When Ti<sub>Sn</sub> in A15 SnV<sub>3</sub> (Pm-3n) (1 of 8 replaced) is calculated with DFT-PBEsol, the density of states within about 0.4 eV of the Fermi level is 1.283 states/eV per atom. We ran DFT-PBEsol on Co substituting for Nb (12-fold site) in Nb5Se4 (I4/m) (1 in 15) and found that its substitution energy is 0.89 eV. We ran DFT-HSE06 on PdSrSb (P6<sub>3</sub>/mmc) and found that its theoretical band gap is 0.00 eV. We ran DFT-r2SCAN on HfScN (P3m1) and found that its density of states within about 0.4 eV of the Fermi level is 0.659 states/eV per atom. When iodine at the tellurium position in Be2CuGaTe4 (I-42m, tetragonal) (1 in 16) is calculated with DFT-r2SCAN, the lattice constant a is 5.854 Å, the lattice constant c is 11.82 Å, the mean distance from the doped site to its 4 nearest neighbours is 2.717 Å and the change in volume per atom is 1.451 %. We ran DFT-HSE06 on Va<sub>O</sub><sup>0</sup> (next to 1 Ti and 1 Zr) in TiZrBa<sub>2</sub>O<sub>6</sub> (P4mm) (periodic cell with 30 atoms) (remark: doubtful: the moment doesn't fit the electron count, so bands are partly filled on this k-mesh) and found that its theoretical widest gap near the Fermi level is 2.693 eV, its theoretical gap between filled and empty levels is 0.000 eV, its net spin moment of the cell is 1.5 μB and its largest spin moment on one atom is 0.249 μB. In the lab, undoped TiZrBa2O6 (alloy, Pm-3m) shows a band gap of 3.3 eV (diffuse reflectance). We ran r2SCAN+D3(BJ) on an atomically thin sheet of GaSF (P3m1) (1 monolayer) and found that its cleavage energy is 0.47 J/m2. When PtLaMg (P4/nmm) is calculated with DFT-PBEsol, the density of states within about 0.2 eV of the Fermi level is 0.659 states/eV per atom, the shear modulus (Hill average) is 17.49 GPa, the Young's modulus (Hill average) is 48.83 GPa, the elastic constant C11 is 100.3 GPa, the elastic constant C12 is 72.83 GPa and the elastic constant C13 is 67.84 GPa. When GaS (R-3m) is calculated with HSE06+D3, the lattice constant a is 3.592 Å and the lattice constant c is 23.72 Å. In experiments on it, a = 3.605, c = 23.45 Å (3-layer polytype, powder X-ray diffraction). We ran HISS on the (100) face of K<sub>2</sub>SbBr<sub>5</sub> (C2) (film thickness 11.8 Å) and found that its theoretical smallest direct gap is 3.368 eV. When NbTiSi<sub>2</sub>As<sub>2</sub> (P4mm) is calculated with DFT-PBEsol, the density of states within about 0.4 eV of the Fermi level is 0.303 states/eV per atom. We ran PBEsol+DMFT on SnMnTl<sub>2</sub>Cl<sub>6</sub> (R-3) (remark: not the ground state) and found that its largest lasting moment of a d shell in the paramagnet is 4.825 μB and its largest instantaneous moment of a d shell is 4.843 μB.